With r²SCAN, we obtain for TiHf2O6 (P42/mnm) a density of 7.82 g/cm³, an energy above competing phases of 50 meV/atom and a cohesive energy of 7.42 eV/atom.
Calculations on Ru2MgHo2Si3 (Cmcm) with r²SCAN yield a density of 7.35 g/cm³, an energy above competing phases of 95 meV/atom and a states at Fermi level of 0.59 per eV per atom.
Calculations on orthorhombic silver aluminum oxide with r²SCAN yield a volume of 13 Å³ per atom. Experiment gives it a volume of 12.73 Å³/atom (diffraction).
With HSE, we obtain for SnZn26Te27 (Cm) a calculated band gap with spin-orbit coupling of 2.01 eV.
With r²SCAN, we obtain for the (11-20) facet of Sr3Ba4IClF12 (P-6) a surface energy of 0.4 J/m².
With r2SCAN+rVV10, we obtain for MoCsSb (P63/m) an energy of formation of -0.2 eV per atom.
With r²SCAN, we obtain for Al2Au2Ru (I4/mmm) a shear modulus of 70 GPa and a Young's modulus of 185 GPa.
With r²SCAN, we obtain for the (001) facet of Bi2LaO4Cl (P4/mmm) an ionization potential of 7.0 eV.